Simulation summary

face-centered cubic La was studied in PBEsol, where its ħω_p (directional average) equals 5.888 eV and its orientationally averaged ρλ figure of merit equals 7.238 10⁻¹⁶ Ω m².
Within PET-OMat-S (machine-learned potential), wurtzite CdS (P6₃mc, no. 186) ((0001) biaxial strain, ε = +1.5%) is found to have a strain energy of 3.235 meV atom⁻¹ and a mean in-plane stress (negative in compression) of 1.305 GPa.
Al₄Sr (I4/mmm, no. 139) was studied in r2SCAN+D3(BJ), where its mean density of states in a window of roughly ±0.2 eV centred on EF equals 0.221 states/eV per atom.
Within LDA, D022 Al₃Ti (I4/mmm, no. 139) (external pressure of 6 GPa) is found to have a mean density of states in a window of roughly ±0.2 eV centred on EF of 0.418 states/eV per atom and a Fermi velocity averaged over the Fermi surface of 4.680 10⁵ m/s.
Within PBE0@PBE, CaCd₂Sb₂ (P-3m1, no. 164) (remark: doubtful: the step to a band edge, which was taken from another method's bands, may not hold here) is found to have a calculated VBM–CBM gap of 1.08 eV.
TiNbC (R3m) was studied in PBEsol, where its mean atomic volume equals 13.3 Å³ per atom.
Within HSE06@PBE, antifluorite Li₂Se (Fm-3m, no. 225) (+1.6% [001] uniaxial strain, lateral dimensions fixed) is found to have a calculated VBM–CBM gap of 3.76 eV.
Within PBEsol, shandite-type Ni₃S₂Sn₂ (under uniaxial strain of -2.4% in the [0001] direction) is found to have a mean strain normal to the load axis of 0.904 %.
Within PBEsol, β-cristobalite O₂Si (I-42d, no. 122) (under uniaxial strain of -1% in the [001] direction) is found to have a calculated VBM–CBM gap of 5.80 eV. Experimentally, unstrained O2Si (amorphous, fused silica) has a band gap of 9.0 eV (298 K).
BeS₂Sn (P3m1, no. 156) was studied in PET-MAD-S 1.6 (machine-learned potential), where its lowest zone-center optical phonon frequency (negative if imaginary) equals 63.97 cm-1.
Within PET-MAD-S 1.6+D3(BJ) (machine-learned potential), Al₂NP (R3m, no. 160) (-2.4% (0001) biaxial strain, out-of-plane dimension fixed) is found to have a strain energy of 14.80 meV atom⁻¹ and a mean in-plane stress (negative in compression) of -7.014 GPa.
Within PBEsol, AlInP₂ (P3m1, no. 156) (in the GaAlP₂ lattice) is found to have a CBM effective mass of 0.33 m0.
Within rev-vdW-DF2, rock-salt CaO (Fm-3m, no. 225) (under uniaxial strain of -0.8% in the [111] direction) is found to have a calculated VBM–CBM gap of 3.64 eV. When unstrained CaO (Fm-3m) is measured, the band gap is 7.0 eV.
Ta3NbC4 (P4/mmm) was studied in PBEsol, where its calculated density equals 12.95 g/cm³, its mean NN distance equals 2.212 Å, its lattice parameter a equals 3.143 Å, its c-axis length equals 8.875 Å and its mean Nb-site bond distance (CN = 6) equals 2.224 Å.
rock-salt ZrC (Fm-3m) was studied in r2SCAN, where its mean density of states in a window of roughly ±0.4 eV centred on EF equals 0.124 states/eV per atom.
Within r2SCAN, BGaPSb (P3m1, no. 156) ((0001) biaxial strain, ε = +1.5%) is found to have a strain energy of 6.168 meV atom⁻¹ and a mean in-plane stress (negative in compression) of 3.373 GPa.
SSe₃Zn₄ (P-43m, no. 215) was studied in HSE06, where its calculated VBM–CBM gap equals 2.66 eV.
Within r2SCAN, GaRe₃ (Pm-3n, no. 223) is found to have a mean atomic volume of 14.6 Å³ per atom.
wurtzite GaN (P6₃mc, no. 186) ((0001) biaxial strain, ε = -3%) was studied in SCAN, where its mean atomic volume equals 10.9 Å³ per atom. Experiment gives unstrained GaN (P63mc) a volume of 11.52 Å³/atom (diffraction).
TiNbMoAl (F-43m) was studied in revPBE (remark: doubtful), where its mean density of states in a window of roughly ±0.2 eV centred on EF equals 0.360 states/eV per atom.
Within LDA, Ru2Al3 (I4/mmm) is found to have an enthalpy of formation of -0.68 eV per atom.
zinc-blende GaP was studied in LDA, where its hole effective mass mh* harmonically averaged over directions equals 0.201 m0. When GaP (F-43m) is measured, the hole mass is 0.6 m_e (cubic).
Within PBEsol, rutile-type O₂Os (external pressure of 2.5 GPa) is found to have a C33 of 712.1 GPa, a C44 of 102.4 GPa and a Poisson's ratio νH in the Hill approximation of 0.372.
C₃Hf₄N (Pm-3m, no. 221) was studied in r2SCAN (remark: doubtful: it includes the strain energy of another functional's geometry), where its enthalpy of formation equals -1.44 eV per atom.